TaNb5 [Cmmm, No. 65] by DFT (PBEsol) (remark: without LO-TO splitting) -> highest zone-center phonon frequency 189 cm⁻¹
IrAgCu3 [Cm, No. 8] by r2SCAN meta-GGA (remark: without LO-TO splitting) -> highest zone-center phonon frequency 244 cm⁻¹
SrIn2P2 [P6_3/mmc, No. 194] by r2SCAN meta-GGA (remark: without LO-TO splitting) -> highest zone-center phonon frequency 285 cm⁻¹
CdGaAlSSe3 [P1, No. 1], +2% biaxial (001) strain at constant perpendicular cell length by DFT (PBEsol) (remark: without LO-TO splitting) -> highest zone-center phonon frequency 399 cm⁻¹
KInO2 [P6_3/mmc, No. 194] by N12 (remark: without LO-TO splitting) -> highest zone-center phonon frequency 504 cm⁻¹
Mo2GeSi3 [Amm2, No. 38] by HSE06 hybrid DFT (remark: without LO-TO splitting) -> highest zone-center phonon frequency 425 cm⁻¹
LiBiF4 [I4_1/amd, No. 141] by DFT (PBEsol) (remark: without LO-TO splitting) -> highest zone-center phonon frequency 445 cm⁻¹
InGaP2O8 [C2, No. 5] by r2SCAN meta-GGA (remark: without LO-TO splitting) -> highest zone-center phonon frequency 1163 cm⁻¹
BiGaO3 [Cm, No. 8], under an applied pressure of 3 GPa by r2SCAN meta-GGA (remark: without LO-TO splitting) -> highest zone-center phonon frequency 663 cm⁻¹
KCaBr3 [Cmcm, No. 63], (001) in-plane biaxial strain of -0.75% by DFT (PBEsol) (remark: without LO-TO splitting) -> highest zone-center phonon frequency 218 cm⁻¹
Ba2CaF6 [Immm] by SevenNet-0 (machine-learned potential) (remark: without LO-TO splitting) -> highest zone-center phonon frequency 313 cm⁻¹
GeSi7C2 [R3m] by r2SCAN meta-GGA (remark: without LO-TO splitting) -> highest zone-center phonon frequency 749 cm⁻¹
YPb2NbO6 [C2/m, No. 12] by DFT (PBEsol) (remark: without LO-TO splitting) -> highest zone-center phonon frequency 760 cm⁻¹
Cu3Au-type Pt3Ge by DFT (PBEsol) (remark: without LO-TO splitting) -> highest zone-center phonon frequency 182 cm⁻¹
WAlSe4 [Cmmm, No. 65] by PET-OMAD-S (machine-learned potential) (remark: without LO-TO splitting) -> highest zone-center phonon frequency 363 cm⁻¹
ilmenite CoVO3 [R-3, No. 148] by r2SCAN meta-GGA (remark: without LO-TO splitting) -> highest zone-center phonon frequency 609 cm⁻¹
Y2ScInN4 [Cmmm, No. 65], under an applied pressure of 2 GPa by DFT (PBEsol) (remark: without LO-TO splitting) -> highest zone-center phonon frequency 624 cm⁻¹
AgGa3As2Te2 [P-4m2, No. 115] by r2SCAN meta-GGA (remark: without LO-TO splitting) -> highest zone-center phonon frequency 258 cm⁻¹
CoPdAgIn [Pmmm, No. 47], under +1.5% shear between [001] and [010] by r2SCAN meta-GGA (remark: without LO-TO splitting) -> highest zone-center phonon frequency 196 cm⁻¹
Be5Pt [F-43m, No. 216] by r2SCAN meta-GGA (remark: without LO-TO splitting) -> highest zone-center phonon frequency 895 cm⁻¹
Ga2STe2 [Imm2, No. 44], under an applied pressure of 2 GPa by r2SCAN meta-GGA (remark: without LO-TO splitting) -> highest zone-center phonon frequency 379 cm⁻¹
Ca6ZrSe8 [Fm-3m, No. 225], (111) in-plane biaxial strain of -2.4% by r2SCAN meta-GGA (remark: without LO-TO splitting) -> highest zone-center phonon frequency 272 cm⁻¹
Ba3Sc4O9 [R-3, No. 148] by DFT (PBEsol) (remark: without LO-TO splitting) -> highest zone-center phonon frequency 717 cm⁻¹
B19 MoRh, uniaxial strain ε = +1.2% along [010] by HSE06 hybrid DFT (remark: without LO-TO splitting) -> highest zone-center phonon frequency 225 cm⁻¹
In2Al2NP3 [Pmm2], -3% uniaxial strain along [010] by r2SCAN meta-GGA (remark: without LO-TO splitting) -> highest zone-center phonon frequency 660 cm⁻¹
TiPt2In [P4/mmm] by DFT (PBEsol) (remark: without LO-TO splitting) -> highest zone-center phonon frequency 270 cm⁻¹
NaAsSe2 [R-3m, No. 166] by DFT (PBEsol) (remark: without LO-TO splitting) -> highest zone-center phonon frequency 228 cm⁻¹
Sc5Co4Ni [P4/mmm, No. 123] by PET-OMat-S (machine-learned potential) (remark: without LO-TO splitting) -> highest zone-center phonon frequency 305 cm⁻¹
CaScCu2Pb2 [P-3m1, No. 164] by HISS (remark: without LO-TO splitting) -> highest zone-center phonon frequency 212 cm⁻¹
zircon-type ScVO4 [I41/amd], at 2 GPa by HISS (remark: without LO-TO splitting) -> highest zone-center phonon frequency 1006 cm⁻¹ [experimental value: ScVO4 (I41/amd) at ambient pressure: highest zone-centre phonon = 914.2 cm⁻¹ (powder, Raman)]
CaAgZnSi2 [I-4m2, No. 119] by HISS (remark: without LO-TO splitting) -> highest zone-center phonon frequency 474 cm⁻¹
WSi5C6 [P3m1] by r2SCAN meta-GGA (remark: without LO-TO splitting) -> highest zone-center phonon frequency 906 cm⁻¹